DFT results

[SCAN] dimorphite (As4S3) (Pnma) (remark: doubtful: the cell may not be fully relaxed): computed minimum direct energy gap = 2.317 eV
[r2SCAN+D3(BJ)] Bi2Sr3O4Te2 (R-3m, rhombohedral): computed minimum direct energy gap = 1.644 eV
[DFT (r2SCAN)] CaPbSn2O6 (Pmm2): computed minimum direct energy gap = 3.072 eV
[hybrid DFT (HSE06)] Sn4AtI7 (Cm, monoclinic): computed minimum direct energy gap = 2.227 eV, directionally averaged hole effective mass (harmonic mean) = 0.779 m0
[PBE0@PBE] ilmenite-type zinc metastannate, +0.5% axial strain in the [0001] direction: computed minimum direct energy gap = 4.143 eV [measured: unstrained ZnSnO3 (R-3): band gap = 3.7 eV (powder, optical absorption)]
[hybrid DFT (HSE06)] LaTaN2O (Fmmm), +1% biaxial strain in the (100) plane: computed minimum direct energy gap = 1.643 eV, strain energy per atom = 4.025 meV per atom, mean biaxial stress (tension positive) = 5.184 GPa [measured: unstrained LaTaN2O (alloy, Imma): band gap = 2.0 eV (optical measurement)]
[DD-r2SCANH] C3H6Se (P21/c, monoclinic): computed minimum direct energy gap = 5.960 eV
[DFT (LDA)] RhLiCs2F6 (Fm-3m, cubic): computed minimum direct energy gap = 1.781 eV